Simulation summary

NiAs-type MnSe / r2SCAN+rVV10 / electron density-of-states effective mass: 2.61 mₑ / m*e along the lightest axis: 0.62 mₑ / maximum directional electron effective mass: 3.26 mₑ / energy of the next band above the CBM at the same k-point, relative to the CBM: 1.42 eV / DOS effective mass md* for holes: 0.75 mₑ / effective hole mass mh* along the direction of smallest mass: 0.31 mₑ
GaTl₂LiF₆ (space group R-3m, no. 166) / DFT-r2SCAN / atomic volume: 14.1 A^3/atom
VAgO₃ (space group R-3, no. 148) / DFT-r2SCAN / net magnetization: 0.00 Bohr magnetons per atom
KNbSiO5 (space group P41) / DFT-HSE06 / calculated min. direct gap: 4.88 eV
C-type Er₂Si₂O₇ / PET-OMat, quasi-harmonic to first order (on a structure that the potential relaxed and DFT didn't) / direction-averaged linear CTE at 300 K (MLIP): 2.2 ppm/K / average linear CTE (300–1000 K, MLIP): 3.4 ppm/K / Grüneisen γ (300 K, ML potential): 0.41 [experiment: linear thermal expansion coefficient = 4.3 10⁻⁶/K (polycrystal, 295 to 1523 K, dilatometry up to 1250 °C)]
SnHg₃F₆ (space group Pnnm, no. 58), no spin / DFT-r2SCAN / atomic volume: 17.6 A^3/atom
SeO₂ (space group Pmc2₁, no. 26) / DFT-HSE06 / calculated VBM–CBM gap: 5.15 eV
WSr₃N₄ (space group P-42₁c, no. 114) / an independent-particle absorption spectrum (r2SCAN, shifted to HSE06's gap) / birefringence Δn at 589 nm: 0.058 / RI at 589 nm: 2.43 / calculated energy of the absorption threshold above the fundamental gap: 0.18 eV
TiRuTe (space group F-43m) / r2SCAN, of the electrons alone, at long wavelengths / refraction index: 4.146 / optical birefringence: 0.000
ZrSiTe (space group P-3m1, no. 164) / rev-vdW-DF2 / ρ_calc: 5.92 g/cm^3 / D(EF): 0.26 per eV per atom [experiment: ZrSiTe (tetragonal, P4/nmm): density = 6.309 g/cm³ (X-ray density from lattice parameters)]
tetradymite-type Sb2Te2Se (space group R-3m) / rev-vdW-DF2 / net magnetization: 0.00 Bohr magnetons per atom
Ni6SnTe2 (space group I4mm) / DFT-r2SCAN (remark: the magnetic order is undecided) / net magnetization: 0.02 Bohr magnetons per atom
SrYPt2As2 (space group P63/mmc) / DFT-r2SCAN / net magnetization: 0.00 Bohr magnetons per atom
LN-type SnZnO₃ / r2SCAN+rVV10 / net magnetization: 0.00 Bohr magnetons per atom
HfCu₂Sr₂S₅ (space group C2/m, no. 12) / DFT-r2SCAN (remark: without LO-TO splitting) / highest Γ-point phonon frequency: 336 cm^-1
SnO (space group Cmce, no. 64) / DFT-HSE06 / calculated VBM–CBM gap: 2.09 eV [experiment: SnO (P4/nmm): band gap = 0.7 eV (indirect, optical absorption)]
NiCo₂LaB₂ (space group Cmmm, no. 65) / DFT-r2SCAN / line resistivity at 8 nm linewidth and 300 K (square cross-section, r2SCAN): 14.5 μΩ cm
AgC₄N₃ (space group P2₁/m, no. 11) / r2SCAN, of the electrons alone / optical birefringence: 0.482 / refraction index: 1.832
Hf₃NaP₄ (space group R-3m, no. 166) / DFT-PBEsol / phonon-limited electrical resistivity at 300 K in the lowest-resistivity direction: 52.42 μΩ cm / resistivity anisotropy ρ_max/ρ_min: 10.90 / phonon-limited electrical resistivity at 77 K from the Ziman formula: 11.83 μΩ cm / phonon-limited TCR at 300 K: 0.37 % per K / Drude relaxation time at 300 K: 8.5 fs / unscreened plasma energy ħω_p calculated with the PBEsol functional: 2.77 eV
K4ZrTe3Se (space group Pnma) / r2SCAN+rVV10 with independent particles and HSE06's gap, at long wavelengths / static birefringence Δn (IPA): 0.047 / n(0) (IPA): 2.10
In₅RhYb (space group P4/mmm, no. 123) / DFT-PBEsol / square-wire resistivity ρ (w = 8 nm, T = 300 K): 26.1 μΩ cm
BaSi₄ (space group I4/mmm, no. 139) / DFT-PBEsol / atomic volume: 20.9 A^3/atom
UPtO₄ (space group Immm, no. 71), temperature: 600, doping: 20 / a constant relaxation time in r2SCAN with spin-orbit coupling / n-type Seebeck coefficient S (CRTA, n = 10²⁰ cm⁻³, T = 600 K): -435 uV/K / thermopower at 600 K for hole doping of 10²⁰ cm⁻³ within the constant scattering time approximation: 294 uV/K
Fe₃Si (space group Pm-3m, no. 221), pair: Fe Si / a learned potential / minimum MLIP antisite pair formation energy (cells relaxed with the MLIP, not with DFT): 1.35 eV / energy above the parent crystal of the most favorable other chemical ordering, from a machine-learning interatomic potential in cells optimized by it and not by DFT (smallest cells, or any if clearly below the parent): 18 meV atom⁻¹